First-principles data

SevenNet-l3i5 (machine-learned potential) run on BNbO4(110) slab (space group F-43m), 13.4 Å thick finished: surface energy = 1.5 J/m2
HSE06 run on CoGdSi3(100) slab (space group I4mm), 4.0 Å thick (remark: doubtful: it includes the strain energy of another functional's geometry) finished: surface energy = 1.3 J/m2
r2SCAN+D3(BJ) run on MoV4SSe9 (space group R3m), neutral V vacancy (site 4 of 4), 45-atom cell (remark: doubtful: the run may have ended in a false, metastable or unconverged electronic or spin state) finished: spin polarisation near the Fermi level = -4.46 %, net spin moment of the cell = 10.62 μB
rev-vdW-DF2 run on Mo3Ti, (010)-cut slab, t_film ≈ 9 Å, surface ∥ parent {110}_cubic finished: density of states within about 0.2 eV of the Fermi level = 1.001 states/eV per atom
r²SCAN run on Cu5AgNi(11-20) slab (space group R3m), 5.2 Å thick finished: mean distance to the nearest neighbour = 2.440 Å, distance between the film's outermost nuclei = 4.464 Å, shortest distance between two atoms = 2.344 Å
HSE06 run on RuCaAsF(100) slab (space group P4/nmm), 4.0 Å thick finished: ionization energy = 4.3 eV
HSE12 run on Pt7Cr (space group Fm-3m) finished: density of states within about 0.4 eV of the Fermi level = 0.640 states/eV per atom, largest spin moment on one atom = 3.826 μB
HSE06 run on InWO4(010) slab (space group Cmmm), 3.5 Å thick finished: density of states within about 0.2 eV of the Fermi level = 0.477 states/eV per atom
HISS run on TaKO3(110) slab (space group C2/c), 7.8 Å thick finished: calculated band gap = 5.7 eV; vs measured: bulk TaKO3 (Pm-3m): band gap 3.5 eV (powder, diffuse reflectance)
HSE06 run on Hf2CBi (space group P63/mmc), (11-20) surface, 6.8 Å film finished: work function = 4.0 eV
LDA run on In2Al5GaTe3SeS4 (space group Cm) (remark: doubtful: it includes the strain energy of another functional's geometry) finished: energy of mixing from In2Al5GaTe4S4 and In2Al5GaSe4S4 in the Cm structure = 5.269 meV/atom
PET-OMat-S+D3(BJ) (machine-learned potential) run on Hg2AgBSe4 (space group I-4) finished: lowest optical phonon at the zone centre (negative if imaginary) = 15.43 cm⁻¹
PET-MAD-S 1.6 (machine-learned potential) run on Pt3Rh2 (space group I4/mmm) (remark: without LO-TO splitting) finished: top optical phonon = 212 cm-1
r²SCAN run on CrZnSnSe4 (space group Imma) finished: lattice constant a = 7.703 Å, lattice constant b = 7.718 Å, lattice constant c = 10.98 Å
HSE06 run on Cd5S2Se3 (space group Imm2) finished: calculated smallest direct gap = 1.627 eV
HSE06 run on MnSrBa2S5O (space group I4mm) finished: net moment = 0.1 μB/atom